Within PBEsol, Fe$_2$Pt$_3$Pd$_7$ [C2/m] (with the lattice vectors of Fe$_2$Pt$_3$Ni$_7$) is found to have a B$_0$ of 529 GPa.
Within WC, Hg$_6$S$_2$SeTe$_3$ [C2/m] is found to have an electronic density of states near the Fermi level (within about 0.4 eV) of 0.492 states/eV per atom.
3R-InAgO$_2$ (+1.12% shear, axes [1$\bar{1}$00] and [11$\bar{2}$0]) was studied in SCAN, where its average electron effective mass equals 0.31 m₀.
Within PBEsol, C4H4As8 [P21/c] (at 12 GPa) (remark: doubtful: it relaxed to a cell whose proportions differ from the given one's by over 8%) is found to have a volume per atom of 13 A^3/atom.
Within SCAN, La3LuSc2O9 [P3m1] (-1% biaxial strain in the (0001) plane) is found to have a calculated smallest valence-to-conduction band gap at the same k-point of 3.276 eV.
Ba$_2$FePtN [P4/mmm] (external pressure of 4 GPa) was studied in PBEsol, where its net magnetic moment μ equals 0.0 μ_B/atom.
MoIr$_3$Ni$_2$ [C2/m] was studied in HSE06, where its electronic density of states near the Fermi level (within about 0.2 eV) equals 0.517 states/eV per atom.
ordered ZrSe$_{1.2}$Te$_{0.8}$ [P$\bar{3}$m1] (biaxially strained by +1% in the (0001) plane) was studied in HSE06, where its electronic density of states near the Fermi level (within about 0.4 eV) equals 0.168 states/eV per atom.
Within r²SCAN, Mg$_3$YTe$_4$ [Cmmm] ((001) biaxial strain, ε$_∥$ = +3%, ε$_⊥$ = 0) is found to have a reflectance R at λ = 589 nm of 19.52 %, a 589 nm refractive index of 2.564, an extinction coefficient k at 589 nm of 0.202, a 193 nm refractive index of 1.302 and an extinction coefficient k at 193 nm of 2.238.
CuIn2SbSe2 [I-4m2] was studied in PBEsol0, where its volume per atom equals 27 A^3/atom.
Within LAK, Ni3AgSn2Sb [Cm] is found to have a calculated VBM–CBM gap of 0.0 eV.
Within HSE06, PbHfO$_3$ (lead hafnium oxide) [Ima2] is found to have a volume per atom of 15 A^3/atom. In experiments on PbHfO3 (Pbam), the volume is 14.10 Å³/atom (100 K, diffraction).